{"compound": "chromium monophosphide", "space_group": "No. 63", "method": "DFT-PBEsol", "remark": "without LO-TO splitting", "highest phonon wavenumber at q = 0 (without LO–TO splitting) [cm-1]": 512}
{"compound": "Sc₄NSe₃", "space_group": "No. 65", "method": "DFT-r2SCAN", "cell volume per atom [Å³/atom]": 18.1}
{"compound": "Nb₂CrMn", "space_group": "No. 225", "method": "DFT-PBEsol", "DOS within ~0.2 eV of EF [states/eV per atom]": 0.795, "mean magnitude of the group velocity on the Fermi surface [10⁵ m/s]": 4.008, "GH [GPa]": 85.56, "VRH Young's modulus [GPa]": 228.4, "C11 [GPa]": 419.7, "C12 [GPa]": 135.5}
{"compound": "tetragonal yttrium disilicide", "system": "(001) biaxial strain, ε = +1%", "method": "PET-OMat-S (machine-learned potential)", "lowest zone-centre optic mode frequency (negative when imaginary) [cm-1]": 97.39}
{"compound": "ordered NaCd₀.₅Zn₁.₅Al₀.₅Ga₀.₅Se₄", "space_group": "No. 1", "method": "DFT-r2SCAN", "transverse sound velocity vt of the polycrystalline aggregate [km/s]": 1.939, "Debye temperature from elastic wave velocities [K]": 220.4}
{"compound": "HgHfO₃", "space_group": "No. 167", "method": "vdW-DF2", "cell volume per atom [Å³/atom]": 14.1}
{"compound": "Hf₂Rh₆C", "space_group": "No. 225", "method": "MACE-MPA-0 (machine-learned potential)", "remark": "without LO-TO splitting", "highest phonon wavenumber at q = 0 (without LO–TO splitting) [cm-1]": 540}
{"compound": "ordered KSe₀.₅S₀.₅", "space_group": "No. 186", "system": "(0001) biaxial strain, ε = +4.5%", "method": "DFT (LDA)", "strain-induced change in total energy [meV/atom]": 18.48, "half-trace of the in-plane stress tensor (compression negative) [GPa]": 2.170}
{"compound": "SrGaScS₄", "space_group": "No. 125", "method": "r2SCAN0", "cell volume per atom [Å³/atom]": 24.8}
{"compound": "Fe₉Ge", "space_group": "No. 12", "system": "under an applied pressure of 10 GPa", "method": "PET-OMat-S (machine-learned potential)", "remark": "without LO-TO splitting", "highest phonon wavenumber at q = 0 (without LO–TO splitting) [cm-1]": 364}
{"compound": "Pt2B", "space_group": "P63/mmc", "system": "+2.25% shear strain between [0001] and [11-20]", "method": "DFT-HSE06", "calculated bandgap [eV]": 0.00}
{"compound": "ZnZr3", "space_group": "P63/mmc", "method": "DFT-r2SCAN", "remark": "doubtful", "room-temperature resistivity [micro-ohm cm]": 126.1}
{"compound": "CaAl4", "space_group": "I4/mmm", "method": "MS1", "ΔHf [eV per atom]": -0.23}
{"compound": "MgPd₂Al", "space_group": "No. 225", "method": "DFT (LDA)", "remark": "without LO-TO splitting", "highest phonon wavenumber at q = 0 (without LO–TO splitting) [cm-1]": 314}
{"compound": "tetragonal zircon BiVO4", "space_group": "I41/amd", "method": "DFT-HSE06", "cell volume per atom [Å³/atom]": 14.3, "observed": "volume 14.63 Å³/atom (diffraction)"}
{"compound": "K₂AsF₅", "space_group": "No. 107", "method": "PET-MAD-S 1.6 (machine-learned potential)", "ΔHf [eV per atom]": -2.67}
{"compound": "LuAgOS", "space_group": "No. 67", "method": "DFT-PBEsol", "remark": "doubtful", "reciprocal of the direction-averaged inverse hole effective mass [mₑ]": 0.412}
{"compound": "δ-tungsten mononitride", "system": "shear strain of +3.6% between the [11̄00] and [112̄0] directions", "method": "DFT-HSE06", "DOS within ~0.2 eV of EF [states/eV per atom]": 0.430, "mean magnitude of the group velocity on the Fermi surface [10⁵ m/s]": 8.361, "strain-induced change in total energy [meV/atom]": 10.80, "shearing stress [GPa]": 9.693}
{"compound": "ordered Zn₀.₅Hg₀.₅SnAs₂", "space_group": "No. 82", "method": "MACE-MPA-0 (machine-learned potential)", "B0 [GPa]": 52}
{"compound": "AgInSn₂", "space_group": "No. 123", "method": "DFT-r2SCAN", "cell volume per atom [Å³/atom]": 24.3}
{"compound": "KNaCdS2", "space_group": "P2/c", "system": "on the lattice of KAgCdS2", "method": "DFT-PBEsol", "lowest zone-centre optic mode frequency (negative when imaginary) [cm-1]": -72.21, "one-third of the trace of the high-frequency dielectric tensor": 4.595, "isotropically averaged refractive index n(λ → ∞)": 2.144}
{"compound": "KAuCl2", "space_group": "P63/mmc", "method": "HISS+SOC", "B0 [GPa]": 10}
{"compound": "KRhS₂", "space_group": "No. 166", "method": "MACE-MPA-0 (machine-learned potential)", "remark": "doubtful: the cell is unstable against strain in DFT", "C11 [GPa]": 90.22, "C12 [GPa]": 24.36, "C13 [GPa]": 22.78, "C33 [GPa]": 127.5, "C44 [GPa]": -12.81}
{"compound": "TaMo₂N", "space_group": "No. 65", "method": "DFT-r2SCAN", "cell volume per atom [Å³/atom]": 13.8}